First-principles data

| formula | space group | system | theory | remark | result | measured |
|---|---|---|---|---|---|---|
| NbNi<sub>2</sub>In | P4/mmm | - | PBEsol | - | enthalpy of formation -0.2 eV atom⁻¹ | - |
| Sn5Ge3 | P-43m | - | r²SCAN+rVV10 | doubtful | density of states N(E) averaged over approximately E<sub>F</sub> ± 0.4 eV 0.064 states/eV per atom | - |
| Mg2Ge3O8 | C2/m | (100) surface, 9.7 Å film | rigid-ion Morse (force field) | - | γ<sub>surf</sub> 0.9 J/m^2 | - |
| hexagonal close-packed silver | - | - | revPBE | - | density of states N(E) averaged over approximately E<sub>F</sub> ± 0.2 eV 0.290 states/eV per atom; average electron speed at the Fermi level 13.46 10⁵ m/s | - |
| WGeSi(010) slab | Cmcm | 4.0 Å film | MACE-MPA-0 (machine-learned potential) | doubtful | γ<sub>surf</sub> 1.6 J/m^2 | - |
| PtCuAl<sub>4</sub>(100) slab | I422 | 6.1 Å film | PBE | - | γ<sub>surf</sub> 1.3 J/m^2 | - |
| YCd<sub>4</sub>SbS<sub>4</sub> | P4/mmm | - | PBE | - | D<sub>calc</sub> 5.175 g/cc; average distance from each atom to its closest neighbor 2.735 Å; a 5.402 Å; lattice constant c 8.670 Å; mean separation ⟨d⟩ between sulfur and its 4 closest neighbors 2.696 Å | - |
| Mg<sub>2</sub>SO(110) slab | P4/mmm | 4.9 Å film | MACE-MPA-0 (machine-learned potential) | - | γ<sub>surf</sub> 0.0 J/m^2 | - |
| beta-silicon nitride(0001) slab | - | 4.4 Å film | PBE0@PBE | - | computed band gap 3.4 eV | bulk Si3N4 (amorphous): band gap 5.0 eV (298 K) |
| PtAu | R-3m | neutral V<sub>Pt</sub> defect, 32-atom cell | PBEsol | - | density of states N(E) averaged over approximately E<sub>F</sub> ± 0.4 eV 0.669 states/eV per atom | - |
| TiVGe<sub>4</sub>(110) slab | F222 | 4.2 Å film | PBEsol | - | average distance from each atom to its closest neighbor 2.554 Å; slab thickness between the outermost nuclei 2.955 Å; minimum interatomic distance 2.504 Å | - |
| PtSSe | P21/m | - | rev-vdW-DF2 | doubtful | density of states N(E) averaged over approximately E<sub>F</sub> ± 0.2 eV 0.153 states/eV per atom | - |
| Pd2GeSi | P21 | (100) surface, 9.9 Å film | PW91 | - | work function φ 4.5 eV | - |
| ordered PbS<sub>0.5</sub>Se<sub>0.5</sub>(11-20) slab | P3m1 | 8.4 Å film | HSE06 | - | computed band gap 1.3 eV | bulk PbS0.5Se0.5 (alloy, Fm-3m): band gap 0.33 eV (300 K) |
| Bi3Sb3SeS2Te6 | Cm | - | LDA | - | volume per atom 29 Å^3/atom | - |
| Li₂RbH₃ | P-3m1 | lithium-site magnesium (MgLi), 25% Mg substitution | PBEsol | - | computed maximum gap around the Fermi energy 1.836 eV; computed E<sub>LUMO</sub> − E<sub>HOMO</sub> 0.000 eV | - |